DFT results

triclinic LiAg2NiO3 (P1, triclinic) by PBE+U -> cell length a 4.279 angstrom, lattice parameter b 9.350 angstrom, lattice parameter c 9.397 angstrom
tetragonal Sr2SnO4 (P4_2/ncm, tetragonal), +0.5% strain applied along the [001] axis by DFT (PBEsol) -> computed smallest direct gap 2.878 eV [measured: unstrained Sr2SnO4 (Cmce): optical gap 4.6 eV (roughly, at an unstated temperature, by optical absorption)]
hexagonal LiAgC2 (P-6m2, hexagonal), -3% isotropic strain within the (0001) plane by MACE-MPA-0 (machine-learned potential) -> E_strain 11.33 meV per atom, direction-averaged in-plane stress σip (positive for tension) -3.338 GPa
triclinic BaAg2SnSe3Te (P1, triclinic), -1% isotropic strain within the (001) plane by SevenNet-0 (machine-learned potential) -> atomic volume 30.4 A^3/atom
wolframite NiWO4, (010) in-plane biaxial strain of +2%, no out-of-plane cell relaxation by DFT (PBEsol) -> magnetic moment 0.33 μ_B/atom
tetragonal Mn5Ga2Ge (I-4m2, tetragonal), +2% isotropic strain within the (001) plane by DFT (r2SCAN) (remark: not the ground state) -> magnetic moment 0.00 μ_B/atom
C18H14O2S2 (P-1) by DFT-LDA -> computed smallest direct gap 1.194 eV
tetragonal Al3B2Sb5 (I-4m2, tetragonal) by sX-LDA -> computed smallest direct gap 0.469 eV
Hf2BiAs (R-3m) by hybrid DFT (HSE06) -> density of electronic states g(E) within roughly 0.2 eV on either side of the Fermi level 0.333 states/eV per atom, Fermi-surface average of vF 4.879 10⁵ m/s
monoclinic Fe3CoPtNi5 (Pm, monoclinic) by PET-OMat-S (machine-learned potential) -> atomic volume 11.7 A^3/atom
tetragonal Ti5Rh4Pt (P4/mmm, tetragonal) by PET-OMat-S (machine-learned potential) -> lowest ω_opt(Γ) (< 0 if imaginary) 42.52 cm^-1
rhombohedral MgCd2ZnTe4 (R3m, rhombohedral), ordered R3m structure with 30% unlike-atom pairs by DFT-LDA (remark: doubtful: it includes the strain energy of another functional's geometry) -> total energy minus that of the R3m configuration in which 40% of pairs are unlike 0.661 meV per atom
tetragonal MgNa2SnS4 (P-42m, tetragonal) by hybrid DFT (HSE06) -> computed smallest direct gap 2.825 eV
α-MoGe2 by r2SCAN+D3(BJ) -> computed band-gap energy 0.00 eV [measured: MoGe2 (phase not stated): band gap 0 eV (metallic, no gap)]
MgMn2Pt9 (P4/mmm) by DFT (r2SCAN) -> atomic volume 15.0 A^3/atom
CrPt4CoP (P4/mmm), on the lattice of CrPt4PdP by PBEsol+DMFT -> largest screened d-shell local moment in the paramagnetic phase 3.919 μB, largest unscreened (instantaneous) d-shell local moment 4.078 μB
rhombohedral MgAl2O4 (R3m, rhombohedral), -3.6% strain applied along the [11-20] axis by HSEsol -> atomic volume 9.1 A^3/atom [measured: unstrained MgAl2O4 (Fd-3m): volume 9.45 Å³/atom (diffraction)]
BaSrSnS4 (P21/m) by PBEsol0 -> computed band-gap energy 4.02 eV
hexagonal CoNiPt2 (P-6m2, hexagonal) by DFT (r2SCAN) -> stiffness matrix element C33 358.3 GPa, stiffness matrix element C44 68.49 GPa, maximum site-projected spin moment 2.147 μB, Poisson's ratio νH in the Hill approximation 0.337, vL (polycrystal) 4.650 km/s, speed of sound (shear waves, polycrystal) 2.303 km/s
Sr4CuAuBi2 (P4/mmm) by MACE-MPA-0 (machine-learned potential) -> incompressibility 27 GPa
triclinic Ca2MgMoO6 (P-1, triclinic), cell parameters taken from Sr2MgMoO6 by DFT (PBEsol) (remark: doubtful) -> median photon energy hν for optical transitions 6.766 eV
tetragonal Ta5Se4 (I4/m, tetragonal) by PET-OMAD-S (machine-learned potential) -> incompressibility 142 GPa
trigonal Li2CdSTe (P3m1, trigonal), +3% isotropic strain within the (0001) plane by hybrid DFT (HSE06) -> effective mass of electrons 0.17 mₑ
tetragonal VFe5Al4 (P4/mmm, tetragonal) by DFT-LDA -> computed band-gap energy 0.00 eV